Calculated properties

Formula, Space group, Case, Method, Remark, Result, lab value
AuCoIr2La6, "R3, rhombohedral", -, r²SCAN+SOC, -, DOS within ~0.4 eV of EF 0.780 states/eV per atom, -
Rh7Ga, Fm-3m, "Si substituting for Ga, 1 in 4", rev-vdW-DF2, -, DOS within ~0.4 eV of EF 1.052 states/eV per atom, -
SnLa6Mg, "P4/mmm, tetragonal", -, DFT-r2SCAN, -, DOS within ~0.4 eV of EF 1.273 states/eV per atom, -
Zn2Au4LaMg, "R-3m, rhombohedral", "neutral vacant La site (Va_La), cell size N_atoms = 32", DFT-PBEsol, -, DOS within ~0.4 eV of EF 0.405 states/eV per atom, -
Pt3Fe8Mn, "P2/m, monoclinic", -, vdW-DF-cx, not the ground state, DOS within ~0.4 eV of EF 1.277 states/eV per atom; spin polarization near the Fermi level -20.46 %; largest single-site spin moment (m_max) 3.041 Bohr magnetons, -
Ni3Ti3Ge2Si, "P-62m, hexagonal", -, DFT-PBEsol, -, DOS within ~0.4 eV of EF 0.713 states/eV per atom, -
W2Ru3Co3, P-6m2, "Mo substituting for W (site 2 of 2), 1 in 6", TM, -, DOS within ~0.4 eV of EF 0.887 states/eV per atom, -
In3RhIr2Zr3, "P-62m, hexagonal", -, r²SCAN+SOC, "doubtful: the average over energy may be far from the value at the Fermi level itself, and can even change the other way", DOS within ~0.4 eV of EF 0.471 states/eV per atom, -
Zr5C4N, "Immm, orthorhombic", "neutral vacant C site (Va_C) (site 2 of 2), cell size N_atoms = 30", OFR2, -, DOS within ~0.4 eV of EF 0.211 states/eV per atom, -
Sn3AlCu4La2, "P-4m2, tetragonal", "neutral Al-on-La antisite defect (Al_La), cell size N_atoms = 30", mBEEF, -, DOS within ~0.4 eV of EF 0.378 states/eV per atom, -
Ba2PdZn3Ga4, P-4m2, -, HSE03, -, DOS within ~0.4 eV of EF 0.421 states/eV per atom, -
Pt4Zr4SiGe3, "Pm, monoclinic", -, DFT-r2SCAN, "doubtful: the average over energy may be far from the value at the Fermi level itself, and can even change the other way", DOS within ~0.4 eV of EF 0.242 states/eV per atom, -
Pd14VMg, "P4/mmm, tetragonal", "neutral vacant Pd site (Va_Pd) (site 5 of 5), cell size N_atoms = 32", DFT-r2SCAN, -, DOS within ~0.4 eV of EF 1.089 states/eV per atom; spin polarization near the Fermi level 22.61 %; net μ_spin per cell 1.252 Bohr magnetons; largest single-site spin moment (m_max) 1.755 Bohr magnetons, -
Pt7Cr, "Fm-3m, cubic", -, HSE03, -, DOS within ~0.4 eV of EF 1.009 states/eV per atom; spin polarization near the Fermi level 17.32 %; largest single-site spin moment (m_max) 3.641 Bohr magnetons, -
Al2PtHf2, "P4/mbm, tetragonal", -, DFT-PBEsol, -, DOS within ~0.4 eV of EF 0.412 states/eV per atom, -
AgCa2, "P-62m, hexagonal", -, DFT-PBEsol, -, DOS within ~0.4 eV of EF 0.737 states/eV per atom, -
Ga3IrY2, "P63/mmc, hexagonal", -, TASK, -, DOS within ~0.4 eV of EF 0.312 states/eV per atom, -
Fe2P-type Pd2Ge, -, "substitutional Bi impurity at the Ge site (Bi_Ge) (site 1 of 2), doped with 16.7% bismuth", rev-vdW-DF2, -, DOS within ~0.4 eV of EF 0.216 states/eV per atom, -
RhIr3Sr2, "R-3m, rhombohedral", -, DFT (LDA), -, DOS within ~0.4 eV of EF 1.080 states/eV per atom, -
AlCo6Si, "P4/mmm, tetragonal", "neutral vacant Co site (Va_Co) (next to 4 Al and 8 Co), cell size N_atoms = 32", SOGGA, -, DOS within ~0.4 eV of EF 1.276 states/eV per atom; spin polarization near the Fermi level -54.06 %; net μ_spin per cell 24.59 Bohr magnetons; largest single-site spin moment (m_max) 1.517 Bohr magnetons, -
Co3IrZr2, "R-3m, rhombohedral", -, TASK, -, DOS within ~0.4 eV of EF 1.114 states/eV per atom, -
Al4Ni3Ru, "Cmmm, orthorhombic", "substitutional Pt impurity at the Ru site (Pt_Ru), 1 out of 4", DFT-HSE06, -, DOS within ~0.4 eV of EF 0.290 states/eV per atom, -
TiMo3Se3Te5, P1, -, r²SCAN+rVV10, -, DOS within ~0.4 eV of EF 0.423 states/eV per atom, -
ZrTi3V6Ir2, R3m, -, DFT-r2SCAN, -, DOS within ~0.4 eV of EF 0.681 states/eV per atom; G_VRH 80.71 GPa; polycrystalline Young's modulus (Hill) 212.8 GPa; Zr2V3Ir–Ti2V3Ir mixing energy (R-3m endmembers as reference) 7.094 meV atom⁻¹; Poisson's ratio (Voigt–Reuss–Hill average) 0.318; longitudinal acoustic velocity (polycrystalline average) 6.013 km/s, -
Ni5GeSi, "P4/mmm, tetragonal", "neutral Si-on-Ge antisite defect (Si_Ge), cell size N_atoms = 28", DFT-PBEsol, -, DOS within ~0.4 eV of EF 0.461 states/eV per atom, -
A15 PtNb3, -, "substitutional Si impurity at the Pt site (Si_Pt), 1 out of 8", r²SCAN+SOC, -, DOS within ~0.4 eV of EF 0.902 states/eV per atom, -
VTiTa3C5, "R3m, rhombohedral", "substitutional Zr impurity at the Ta site (Zr_Ta) (site 3 of 3), 1 out of 12", DFT-PBEsol, "doubtful: the cells may differ in a second way, such as a distortion that only some of them made, so their differences needn't come from the stated change", DOS within ~0.4 eV of EF 0.327 states/eV per atom, -
CuAl2-type Fe2B, -, -, HISS, -, DOS within ~0.4 eV of EF 0.236 states/eV per atom; spin polarization near the Fermi level -1.22 %; largest single-site spin moment (m_max) 2.858 Bohr magnetons, "ordered moment 1.9 μB (tetragonal CuAl2-type, for Fe)"
Al6Au3Co, "P3m1, trigonal", "neutral Co-on-Au antisite defect (Co_Au) (next to 7 Al), cell size N_atoms = 40", OFR2, -, DOS within ~0.4 eV of EF 0.233 states/eV per atom, -
TiWCr2N2, P4mm, -, DFT-HSE06, -, DOS within ~0.4 eV of EF 0.298 states/eV per atom, -
hollandite-type Cr4KO8, -, "substitutional Fe impurity at the Cr site (Fe_Cr), doped with 12.5% iron", OFR2, -, DOS within ~0.4 eV of EF 0.341 states/eV per atom; spin polarization near the Fermi level 71.01 %; net μ_spin per cell 18 Bohr magnetons; largest single-site spin moment (m_max) 2.335 Bohr magnetons, -
Pt3Ni5Si4, "I-42m, tetragonal", -, HSEsol, -, DOS within ~0.4 eV of EF 0.270 states/eV per atom; Pt2Si–Ni2Si mixing energy (I4/mmm endmembers as reference) -29.35 meV atom⁻¹, -